We ran HSE06+D3 on trigonal Bi4GeS7 in P-3m1, No. 164 and found that its average volume per atom is 23.8 Å³ per atom.

We ran r2SCAN+rVV10 on orthorhombic AlCl6Tl3 in Cmc21, No. 36 and found that its average volume per atom is 32.2 Å³ per atom.

When hexagonal In2SeTe in P-6m2, No. 187 is calculated with r2SCAN+rVV10, the average volume per atom is 32.5 Å³ per atom.

We ran r²SCAN on monoclinic AgHfKTe3 in P21/m, No. 11 and found that its average volume per atom is 31.4 Å³ per atom.

When cubic AuSb in Fm-3m, No. 225 is calculated with r²SCAN, the average volume per atom is 23.1 Å³ per atom.

When NbPtSi in Pnma is calculated with r²SCAN, the average volume per atom is 15.2 Å³ per atom. As measured, it has a volume of 15.00 Å³/atom (diffraction).

When orthorhombic Cs7I3O2 in Cmmm, No. 65 is calculated with r2SCAN+rVV10, the average volume per atom is 40.4 Å³ per atom.

We ran r²SCAN on tetragonal CSb2Sc4 in I4/mmm, No. 139 and found that its average volume per atom is 20.9 Å³ per atom.

When rhombohedral AlCdSbTe in R3m, No. 160 is calculated with r²SCAN, the average volume per atom is 32.0 Å³ per atom.

When chalcopyrite GeSb2Zn is calculated with r²SCAN, the average volume per atom is 28.5 Å³ per atom.

We ran r²SCAN on YSc2 in R-3m and found that its average volume per atom is 27.6 Å³ per atom.

We ran r²SCAN on tetragonal CdLi3 in I4/mmm, No. 139 and found that its average volume per atom is 18.4 Å³ per atom.

We ran r2SCANh on Sn6SiO8 in F-43m and found that its average volume per atom is 18.5 Å³ per atom. Measurements on Sn6SiO8 (P63mc) find a volume of 18.77 Å³/atom (diffraction).

We ran r2SCANh on tetragonal Bi2NiO6 in P42/mnm, No. 136 and found that its average volume per atom is 12.4 Å³ per atom.

We ran r2SCAN+D4 on rhombohedral Bi10Te3 in R-3m, No. 166 and found that its average volume per atom is 35.7 Å³ per atom.

We ran HSE06 on orthorhombic Ca2OSe in Pmmn, No. 59 and found that its average volume per atom is 20.5 Å³ per atom.